| Compound | Symmetry | Case | measured | Functional | Remark | Result |
|---|---|---|---|---|---|---|
| C6H6IAs | P2_1/m | - | - | rVV10 | - | formation energy from the elements 0.01 eV/atom |
| In3PAsSb | Pm | [100] axis strained uniaxially by -1.2% | - | SCAN | doubtful | extinction coefficient at 589 nm 1.288 |
| CH3N3O2Se | P-1 | P = 6 GPa | - | rVV10 | without LO-TO splitting | highest phonon wavenumber at q = 0 (without LO–TO splitting) 3143 cm⁻¹ |
| Bi2ScO4Cl | P4/mmm | - | - | SevenNet-l3i5 (machine-learned potential) | - | formation energy from the elements -1.95 eV/atom |
| GaInNAs | Pmm2 | - | - | PBEsol | - | formation energy from the elements -0.06 eV/atom |
| Al2MgTe4 | Ama2 | - | - | LDA | doubtful: it includes the strain energy of another functional's geometry | formation energy from the elements -0.50 eV/atom |
| LaLuH2O2S2 | Pm | - | - | MACE-MPA-0 (machine-learned potential) | - | formation energy from the elements -2.15 eV/atom |
| chalcopyrite InAgTe2 | - | +0.5% biaxial strain parallel to (100) | unstrained InAgTe2 (I-42d): band gap 1.03 eV | HSEsol | - | calculated band gap Eg 0.87 eV |
| Al2Rh4FeMg | P4/mmm | - | - | r2SCAN | - | V/N 13.5 A^3/atom |
| AgHF2 | P63/mmc | +0.8% biaxial strain in the (0001) plane | - | MACE-MPA-0 (machine-learned potential) | - | strain energy Es 0.143 meV per atom; average in-plane stress (σxx + σyy)/2 (tensile > 0) 0.191 GPa |
| CuTiSc2 | P4/mmm | - | - | r2SCAN | - | D(E) averaged from about 0.2 eV below to about 0.2 eV above EF 1.137 states/eV per atom; ⟨vF⟩ 2.427 10⁵ m/s |
| ZnCu2IrSc4 | R-3m | - | - | BEEF-vdW | - | D(E) averaged from about 0.2 eV below to about 0.2 eV above EF 0.710 states/eV per atom |
| AuYTe2 | R-3m | - | - | HSE06 | doubtful: it includes the strain energy of another functional's geometry | formation energy from the elements -0.86 eV/atom |
| FeMo2Te4 | P-1 | cell parameters taken from Mo2RuTe4 | - | HSE06 | - | mean NN distance 2.581 Å; average distance from the Fe site to its 9 nearest neighbors 2.647 Å |
| RuLaBa2O6 | P-1 | - | volume 15.59 Å³/atom (diffraction) | HSE06 | - | V/N 15.5 A^3/atom |
| Bi8Te3 | R-3m | - | - | r2SCAN | - | unit cell dimension a 4.500 Å; unit cell dimension c 68.07 Å; D_calc 8.575 g cm⁻³; mean NN distance 3.093 Å; min. Bi–1NN distance 3.060 Å; maximum first-shell Bi–neighbour separation r_max 3.280 Å |
| Ag7Ge | Fm-3m | +1% biaxial strain parallel to (001) | - | LDA | - | D(E) averaged from about 0.2 eV below to about 0.2 eV above EF 0.289 states/eV per atom |
| Zn2AsN3 | Cmc2_1 | - | - | PBEsol | - | CBM effective mass 0.18 m_0 |
| ScC2 | C2/m | - | - | PBEsol | - | D(E) averaged from about 0.2 eV below to about 0.2 eV above EF 0.110 states/eV per atom; GH 65.50 GPa; E_Hill 167.3 GPa; Poisson's ratio (Hill) 0.277; polycrystalline longitudinal sound velocity 7.775 km/s; vt (polycrystal) 4.316 km/s |
| LiLuTe2 | R-3m | - | - | PBEsol | - | hole conductivity effective mass (directional harmonic mean) 0.329 m_0; GH 24.00 GPa; E_Hill 59.24 GPa; second-order elastic constant C11 78.89 GPa; second-order elastic constant C12 20.36 GPa |
| CsMg2Cd2As3 | P-4m2 | - | - | v2-sregTM | - | calculated band gap Eg 1.03 eV |
| Pt6MnIn5 | Immm | - | - | v2-sregTM | - | D(E) averaged from about 0.4 eV below to about 0.4 eV above EF 0.397 states/eV per atom; spin polarisation in the vicinity of the Fermi level -4.86 %; maximum site-projected spin moment 3.967 Bohr magnetons |
| Na5H4F | R-3m | +0.5% biaxial strain parallel to (0001) | - | PBEsol | - | V/N 13.5 A^3/atom |
| Al4Pt2NiRh | Imm2 | [010] axis strained uniaxially by -2.4% | - | PBEsol | - | calculated band gap Eg 0.00 eV |